Calculations on Mg2SSe [R-3m] (at 10 GPa) with RS-DDH yield a calculated band gap Eg of 3.30 eV. As measured, Mo2N (phase not stated) has a band gap of 0 eV (a metal, no gap). Calculations on Mo2N [R-3m] with HISS yield a calculated band gap Eg of 0.00 eV. When NbN (Fm-3m) is measured, the band gap is 0 eV (a metal, no gap). With r2SCAN+rVV10, we obtain for WC-type NbN [P-6m2] a calculated band gap Eg of 0.00 eV. With HSE06, we obtain for Fe7Co [Im-3m] a calculated band gap Eg of 0.00 eV. Calculations on Ga2AlNP2 [I-4m2] (-1.2% biaxial strain in the (001) plane) with HSE06 yield a calculated band gap Eg of 1.41 eV. With PBEsol, we obtain for CdPbF6 [R-3] a calculated band gap Eg of 2.35 eV. With LDA, we obtain for Cd3Zn2SeTe4 [I-4m2] a calculated band gap Eg of 0.81 eV. With sX-LDA, we obtain for Ra2TeF2 [I4/mmm] a calculated band gap Eg of 2.86 eV. With r2SCAN+D3(BJ), we obtain for Cu3TaSe3Te [R3m] a calculated band gap Eg of 1.58 eV. With HSE06, we obtain for TaNbPt2 [C2/m] a calculated band gap Eg of 0.00 eV. Calculations on Ca2Mg3Al [R-3m] with r2SCAN+D4 yield a calculated band gap Eg of 0.00 eV. With vdW-DF, we obtain for fluorite-type CoSi2 [Fm-3m] a calculated band gap Eg of 0.00 eV.